Simulation summary

AuV6Si in Pm-3, cubic / DFT (PBE) / formation energy per atom -0.25 eV atom⁻¹
InLaSrO4 in I4mm, tetragonal / DFT (PBEsol) / lowest zone-center optical phonon frequency (negative if imaginary) -101.9 cm^-1 / mean high-frequency relative permittivity 4.536 / static refractive index n(0) averaged over directions 2.130 / birefringence (n_e − n_o) 0.077
SnHgSeTe in Pmm2, -3% uniaxial strain along [001], other dimensions held / DFT (PBEsol) / density of electronic states g(E) within roughly 0.2 eV on either side of the Fermi level 0.230 states/eV per atom / Fermi-surface average of v_F 7.238 10⁵ m/s / total energy per atom referenced to zero strain 3.852 meV per atom / σ (uniaxial, tension positive) -1.631 GPa
inverse Heusler AlCoMn2 in F-43m, cubic, (001) biaxial strain, ε_∥ = +2.4%, ε_⊥ = 0 / PBE0 (remark: doubtful) / net magnetic moment μ 0.50 μB per atom [measured: AlCoMn2 (F-43m): net moment 0.482 μB/atom (on a polycrystal)]